4H-SnSe2 | r2SCAN+D3(BJ) | calculated density 5.828 g/cc | average nearest-neighbor distance 2.713 Å | length of lattice vector a 3.826 Å | c-axis lattice parameter 12.44 Å | ⟨d⟩ from the Se site to its 3 NNs 2.713 Å [experimental value: SnSe2 (trigonal, P-3m1): density = 6.01 g/cm³]
CdSe [Fm-3m] | AM05 | mean Fermi velocity ⟨vF⟩ 4.163 10⁵ m/s
Sb2Se2Te, 2D sheet, biaxially strained in plane by -3% | SevenNet-0 (machine-learned potential) | E_strained − E_unstrained 9.208 meV per atom | mean in-plane stress (σxx + σyy)/2 (negative in compression) -1.662 N/m
zinc-blende SiGe [F-43m], under biaxial strain of +3.6% in the (110) plane, other dimensions fixed | PBE (remark: without LO-TO splitting) | highest-frequency Γ mode without LO–TO splitting 380 cm^-1 [experimental value: Si0.5Ge0.5 (diamond-type random alloy, Fd-3m): highest zone-centre phonon = 490 cm⁻¹ (film, 300 K, Raman scattering)]
CuBiCl4 [C2/m] | SevenNet-l3i5+D3(BJ) (machine-learned potential) | cell volume per atom 25.2 Å³ per atom
K2LaLuTe4 [C2/m] | MACE-MPA-0+D3(BJ) (machine-learned potential) | softest optical mode frequency at q = 0 (negative if unstable) 51.14 cm^-1
ZnSiPSb [Pmm2] | PBE | cell volume per atom 23.6 Å³ per atom
ScNaZr2O6 [I-42m] | PBEsol | ΔEf -3.13 eV per atom
HfGeO4 [Cmmm], ε_biax = +1.5% in the (001) plane | PBE | E_strained − E_unstrained 5.469 meV per atom | avg. in-plane stress (+ = tension) 5.014 GPa
HfZr3O8 [Pmmm] | optB86b-vdW | calculated lowest direct bandgap 3.380 eV
Ge2SSe [R-3m] | rSCAN (remark: doubtful: it includes the strain energy of another functional's geometry) | ΔEf -0.15 eV per atom
Ca2SbVO6 [P21/c] | PBE | cell volume per atom 12.1 Å³ per atom